DFT results

[MACE-MPA-0 (machine-learned potential)] Ba2Zn4Bi3P [#21] (remark: doubtful: it relaxed to a cell whose proportions differ from the given one's by over 8%): formation enthalpy = -0.37 eV/atom
[r2SCAN] Mo4C [#141]: theoretical density = 9.511 g/cc, mean nearest-neighbor separation = 2.138 Å, lattice parameter a = 6.935 Å, cell length c = 5.747 Å, mean radius of the first coordination shell around the molybdenum site = 2.138 Å
[PBEsol] EuRhSi [P4/nmm]: softest optical mode frequency at q = 0 (negative if unstable) = 91.88 cm^-1
[PET-OMat-S (machine-learned potential)] Ta2WRh [Fm-3m]: formation enthalpy = -0.23 eV/atom
[MEAM (force field)] α-Ti [P63/mmc], +1% uniaxial strain along [11-20]: softest optical mode frequency at q = 0 (negative if unstable) = 170.9 cm^-1
[HSE12s] CuIn3As2S2 [P-4m2]: K0 = 62 GPa
[PBE0] LaLuO3 [#187]: calculated Eg (direct) = 4.274 eV [experiment: LaLuO3 (Pnma): optical gap = 5.6 eV (at an unstated temperature, on a single crystal)]
[HSE12] Pt2SSeTe2 [#8]: density of electronic states g(E) within roughly 0.4 eV on either side of the Fermi level = 0.191 states/eV per atom
[PBEsol] LuSc3N2O3 [Cm]: static k value = 22.5
[r2SCAN] Mo2Cr3Fe [#166], at 4 GPa: cell volume per atom = 12.4 Å3/atom
[PBEsol] half-Heusler HfRhAs [F-43m]: cell volume per atom = 18.1 Å3/atom
[r2SCAN] ordered In0.4Al0.6As [#160]: formation enthalpy = -0.51 eV/atom
[SevenNet-l3i5+D3(BJ) (machine-learned potential)] YCd2AsO6 [#146]: VRH shear modulus G = 64.47 GPa, VRH-averaged elastic modulus E = 169.7 GPa, elastic stiffness c11 = 283.1 GPa, elastic stiffness c12 = 141.3 GPa, elastic stiffness c13 = 109.7 GPa, elastic stiffness c33 = 167.5 GPa
[GAM] Mg2CdBN3 [#194], keeping the Mg2ZnBN3 lattice: calculated bandgap energy = 0.00 eV
[vdW-DF-C09] Si3Te4 [R-3m]: calculated bandgap energy = 0.00 eV
[PET-OMat-S (machine-learned potential)] NbPd2P2 [#164]: formation enthalpy = -0.51 eV/atom